Q: What does PET-OMAD-S (machine-learned potential) give for the strontium ruthenium hydride Sr<sub>2</sub>RuH<sub>6</sub> [#225]?
A: The volume is 11.8 Å³/atom.
In the lab, it shows a volume of 12.19 Å³/atom (diffraction).

Task: estimate the r²SCAN+rVV10 result for La3Sc3As2S [Cm].
Answer: volume 25.5 Å³/atom

Q: What does PBEsol give for the rhodium boride Rh<sub>2</sub>B [#62]?
A: The volume is 11.2 Å³/atom.

Q: What does EAM (force field) give for FeCo6Ni2 [Immm]?
A: The volume is 11.1 Å³/atom.

Task: estimate the PBEsol result for the niobium copper phosphide Nb<sub>6</sub>CuP<sub>2</sub> [#189].
Answer: volume 15.6 Å³/atom

Q: What does PET-MAD-S 1.6 (machine-learned potential) give for MgPo [#216]?
A: The volume is 36.6 Å³/atom.

Q: What does r2SCAN give for Na<sub>2</sub>LaSbTe<sub>2</sub>S<sub>2</sub> [#10]?
A: The volume is 29.3 Å³/atom.

Task: estimate the r2SCAN result for Ba<sub>2</sub>Fe<sub>2</sub>OSe<sub>2</sub>F<sub>2</sub> [#139].
Answer: volume 19.1 Å³/atom
Experimentally, it has a volume of 19.08 Å³/atom (293 K, diffraction).